Simulation summary

At the HSE06 hybrid DFT level, K₃Bi₂ (C2/c) shows a calculated electronic band gap of 0.00 eV.
According to HSE06 hybrid DFT, PbMg2F6 (P4/mmm) has a calculated electronic band gap of 6.74 eV.
Experimentally, BiOI (P4/nmm) has a band gap of 1.8 eV. According to vdW-DF-cx, tetragonal BiOI (P4/nmm) has a calculated electronic band gap of 1.54 eV.
As measured, InSe (P63/mmc) has a band gap of 1.34 eV (12 K, photoluminescence). At the HSE06 hybrid DFT level, beta-indium monoselenide shows a calculated electronic band gap of 1.08 eV.
According to HSE06 hybrid DFT, K₂Cu₂ZnO₄ (I4/mmm) has a calculated electronic band gap of 1.85 eV.
In experiments on LiBO2 (P21/c), the optical gap is 7.56 eV (vacuum-UV transmission cutoff). At the evGW0 level, LiBO₂ (lithium metaborate) (Pna2₁) shows a calculated electronic band gap of 11.93 eV.
At the an optimally tuned hybrid level, Li₃PS₄ (lithium thiophosphate) (P4̄3m) shows a calculated electronic band gap of 5.84 eV.
According to HSE06+D3, matlockite-type SrClF (P4/nmm) has a calculated electronic band gap of 7.30 eV.